DFT results

Calculations on a neutral missing iron atom (4-fold site) in Fe6Ge2Si (No. 157) (27-atom cell, from the pure elements) with r2SCAN+rVV10 yield a formation energy of 0.80 eV.
Calculations on a neutral missing yttrium atom in AlN2Y (No. 115) (32-atom cell, from the pure elements) with r2SCAN meta-GGA yield a formation energy of 6.98 eV.
Calculations on Cs2Pt3S4 (No. 69) with DFT (PBEsol) yield a volume of 26.4 Å³/atom. Experiment gives it a volume of 26.22 Å³/atom (diffraction).
Calculations on the (110) surface of BaCuBi (I41md) (8.3 Å film) with r2SCAN meta-GGA yield an electron affinity of 3.05 eV.
With rMS-RPBEl, we obtain for a freestanding sheet of Cl6IrLi2 (No. 148) (1 layer) a magnetic moment of 0.11 μB/atom.
With HSEsol, we obtain for CaHg2(11-20) surface (No. 191) (9.8 Å film) a work function of 3.88 eV.
With HSE06 hybrid DFT, we obtain for a neutral native oxygen interstitial in BaO6Se2Sr (No. 148) (30-atom cell) a computed widest gap near the Fermi level of 5.335 eV and a computed gap between filled and empty levels of 5.335 eV.
Calculations on a substitutional bromine impurity at the tellurium site (6-fold site) in a sheet of Te5V (1 in 30) with DFT (PBEsol) (remark: doubtful) yield a work function of 4.40 eV.
With r2SCAN meta-GGA, we obtain for a substitutional tin impurity at the indium site in Al3InN2P2 (No. 6) (1 in 4) a lattice constant a of 5.925 Å, a lattice constant b of 3.488 Å, a lattice constant c of 6.186 Å, a mean distance from the doped site to its 4 nearest neighbours of 2.356 Å and a change in volume per atom of 0.254 %.
Calculations on InNbTa(100) surface (No. 107) (8.7 Å film) with DFT (PBEsol) yield a density of states within about 0.2 eV of the Fermi level of 1.135 states/eV per atom.
Calculations on a substitutional calcium impurity at the barium site (site 2 of 2) in 6H-BaO3Ru (1 in 6) with MACE-MPA-0 (machine-learned potential) yield a substitution energy of 0.34 eV.
With DFT (PBEsol), we obtain for AgBiIn(001) surface (No. 71) (17.6 Å film) (remark: doubtful) a density of states within about 0.2 eV of the Fermi level of 0.420 states/eV per atom.
With r2SCAN meta-GGA, we obtain for a substitutional arsenic impurity at the platinum site in Al3Pt2 (No. 164) (1 in 18) a substitution energy of 3.58 eV.
With DFT (PBEsol), we obtain for Cd2Pb2SSe3 (No. 1) a computed widest gap near the Fermi level of 1.133 eV and a computed gap between filled and empty levels of 1.133 eV.
With DFT (PBEsol), we obtain for Cl2Sb5Se18Y25 (No. 5) (close pair) (remark: doubtful: the reference from which the result counts may be unsound) an interaction energy of the pair (negative for attraction) of -0.142 eV.
Calculations on a neutral missing aluminum atom (site 1 of 5) in Al5InP4Sb2 (No. 156) (48-atom cell) with r2SCAN-L yield a density of states within about 0.4 eV of the Fermi level of 0.187 states/eV per atom.